{"formula": "Au2ZnAl2", "sg": "Pmmn", "xc": "r²SCAN", "mean atomic volume [Å^3/atom]": 17.2}
{"formula": "NbTe5", "sg": "Cmcm", "xc": "vdW-DF3-opt2", "mean atomic volume [Å^3/atom]": 30.7}
{"formula": "ScAgAl2", "sg": "Pnma", "xc": "r²SCAN", "mean atomic volume [Å^3/atom]": 17.9}
{"formula": "Ni3In", "sg": "Pm-3m", "xc": "r²SCAN", "mean atomic volume [Å^3/atom]": 12.7}
{"formula": "Bi2Se", "sg": "P-3m1", "xc": "r2SCAN+D4", "mean atomic volume [Å^3/atom]": 32.0}
{"formula": "Bi3VO7", "sg": "P-1", "xc": "r2SCAN+rVV10", "mean atomic volume [Å^3/atom]": 15.2}
{"formula": "chalcopyrite silver aluminium sulfide", "xc": "B3LYP", "mean atomic volume [Å^3/atom]": 22.3, "experimental value": "volume 20.80 Å³/atom (diffraction)"}
{"formula": "HfSnO3", "sg": "R-3", "xc": "HSE06+D3", "mean atomic volume [Å^3/atom]": 16.6}
{"formula": "ordered Mg0.2Zn0.8Se", "sg": "P3m1", "xc": "r²SCAN", "mean atomic volume [Å^3/atom]": 23.4}
{"formula": "Pb3(BO3)2", "sg": "C2/m", "xc": "r²SCAN", "mean atomic volume [Å^3/atom]": 15.3}
{"formula": "SrCeO3", "sg": "Pnma", "xc": "HSE06", "mean atomic volume [Å^3/atom]": 15.8}
{"formula": "yttrium aluminum monoclinic", "sg": "P21/c", "xc": "r2SCAN0", "mean atomic volume [Å^3/atom]": 13.4, "experimental value": "volume 13.60 Å³/atom (293 K, diffraction)"}